We ran LDA on tetragonal ordered Hf$_{0.25}$Ti$_{0.75}$Se$_{2}$ (#115) (at p = 1 GPa) and found that its volume per atom is 20.4 Å³ per atom.
We ran rev-vdW-DF2 on monoclinic CdSn$_{3}$O$_{4}$ (#8) and found that its volume per atom is 16.5 Å³ per atom.
When tetragonal ordered Sn$_{0.5}$Si$_{0.5}$O$_{2}$ (#109) (-2.4% (001) biaxial strain) is calculated with r²SCAN, the volume per atom is 9.6 Å³ per atom.
When hexagonal ReAsF (#187) (at p = 1 GPa) is calculated with PBE+D3(BJ), the volume per atom is 14.5 Å³ per atom.
When BaCaZr2O6 (P4/mmm) (at 2.5 GPa) is calculated with GGA-PBE, the volume per atom is 14.3 Å³ per atom.
We ran GGA-PBEsol on monoclinic In$_{2}$Si$_{2}$O$_{7}$ (#12) (-1.2% [100] uniaxial strain) and found that its volume per atom is 12.0 Å³ per atom. When unstrained In2Si2O7 (C2/m) is measured, the volume is 11.89 Å³/atom (300 K, diffraction).
We ran GGA-PBE on trigonal HgTiNSb (#156) and found that its volume per atom is 24.5 Å³ per atom.
When CdBi2O6 (P42/mnm) is calculated with GGA-PBE, the volume per atom is 14.6 Å³ per atom. Experimentally, CdBi2O6 (P321) has a volume of 13.93 Å³/atom (diffraction).
We ran GGA-PBE on orthorhombic ordered Zr$_{0.5}$Ti$_{0.5}$Si (#59) and found that its volume per atom is 16.7 Å³ per atom.
When orthorhombic In$_{3}$AlN$_{2}$Sb$_{2}$ (#25) (-0.8% [010] uniaxial strain) is calculated with PET-MAD-S 1.6 (machine-learned potential), the volume per atom is 22.0 Å³ per atom.
We ran PW91 on cubic AlN (#216) (+1% (111) biaxial strain) and found that its volume per atom is 10.8 Å³ per atom. Experimentally, unstrained AlN (P63mc) has a volume of 10.43 Å³/atom (diffraction).
We ran GFN1-xTB (tight binding) on monoclinic Mo$_{3}$VS$_{7}$Se (#8) (remark: doubtful: it relaxed to a cell whose proportions differ from the given one's by over 8%) and found that its volume per atom is 17.3 Å³ per atom.
When Na6SbPTe8 (Amm2) is calculated with r²SCAN, the volume per atom is 31.7 Å³ per atom.
When orthorhombic TaWMo$_{2}$P$_{4}$ (#25) is calculated with r²SCAN, the volume per atom is 14.8 Å³ per atom.
When rhombohedral GaAlAsSb (#160) is calculated with LDA, the volume per atom is 25.1 Å³ per atom.
We ran GGA-PBE on Ga3Al3NAs5 (Pmm2) (-0.8% biaxial strain in the (001) plane) and found that its volume per atom is 21.1 Å³ per atom.